Crystal; Symmetry; Case; Functional; Remark; Result; experimental value
In1 Lu4 Pd5; P4/mmm, #123; -; SevenNet-l3i5 (machine-learned potential); -; "elastic stiffness constant C44 19.31 GPa; isotropic Poisson ratio (VRH) 0.406; longitudinal wave speed cL in a polycrystal 3.400 km s⁻¹; isotropic aggregate VS 1.352 km s⁻¹; ΘD (elastic) 168.1 K"; -
B1 Cu1 Ti1; R3m, #160; -; PET-OMat-S (machine-learned potential); -; bulk modulus B 148 GPa; -
Nb1 Se4 Y1; C2/c, #15; -; TASK; -; theoretical minimum direct band gap 0.624 eV; -
MgNi2Ga; Fm-3m; on the lattice of MgPd2Ga; hybrid DFT (HSE06); -; "density of electronic states g(E) within roughly 0.2 eV on either side of the Fermi level 0.199 states/eV per atom; spin polarization near the Fermi level 24.38 %; highest spin magnetic moment among all atomic sites 0.714 μB"; -
Li7 Ni2; P-31m, #162; -; PBEsol+DMFT; -; theoretical energy band gap 0.00 eV; -
Mg1 O10 P2 V2; C2/m, #12; +1% uniaxial deformation along [010]; DFT (r2SCAN); -; "highest spin magnetic moment among all atomic sites 1.045 μB; strain energy per atom 0.857 meV atom⁻¹; uniaxial tensile stress (negative in compression) 2.733 GPa"; -
titanium disulfide (TiS2); P63/mmc, #194; -; rev-vdW-DF2; -; volume per atom 19.0 A^3/atom; TiS2 (C2/m): volume = 39.12 Å³/atom (diffraction)
La2Ag2ZnCd; P-3m1; -; r2SCAN+rVV10; -; volume per atom 24.0 A^3/atom; -
As2 O2 S3; C2/c, #15; -; DFT (LDA); doubtful; density of electronic states g(E) within roughly 0.4 eV on either side of the Fermi level 0.286 states/eV per atom; -
S4 Sn1 Te1; P-1, #2; +0.5% (100) biaxial strain; HSE06+D3(BJ); -; theoretical minimum direct band gap 1.490 eV; -
C7H9NO2Se; P1, #1; keeping the C7H9NO2S lattice; rVV10; doubtful: the cell isn't fully relaxed; theoretical energy band gap 3.85 eV; -
Ru2 Sc1 Ti2 V2 Zr1; P-4m2, #115; -; DFT (PBEsol); -; "density of electronic states g(E) within roughly 0.4 eV on either side of the Fermi level 0.987 states/eV per atom; highest spin magnetic moment among all atomic sites 2.004 μB"; -
B1 Ni1 Ta1; Cmcm, #63; 8 GPa; DFT (r2SCAN); -; "length of lattice vector a 3.233 Å; length of lattice vector b 13.09 Å; lattice parameter c 3.026 Å; ρ 12.98 g/cm^3; mean nearest-neighbor separation 2.119 Å; minimum first-shell distance around B 1.776 Å"; -
Cs2 I6 K1 V1; Fm-3m, #225; -; DFT (r2SCAN); doubtful: the average over energy may be far from the value at the Fermi level itself, and can even change the other way; density of electronic states g(E) within roughly 0.2 eV on either side of the Fermi level 0.779 states/eV per atom; -
Mg1 Pb1 S2; P3m1, #156; 4 GPa; PET-MAD-S 1.6 (machine-learned potential); -; volume per atom 26.0 A^3/atom; -
Bi1 Fe1 Te1; P21/c, #14; keeping the FeSbTe lattice; DFT (PBEsol); doubtful: the gap is so narrow that the bands may be inverted; directionally averaged hole effective mass (harmonic mean) 0.445 m_0; -